According to Stillinger-Weber (force field), wurtzite zinc(II) selenide in P6₃mc (at 4 GPa) has a volume of 21.5 Å³/atom. As measured, ZnSe (P63mc) at ambient pressure has a volume of 22.39 Å³/atom (diffraction).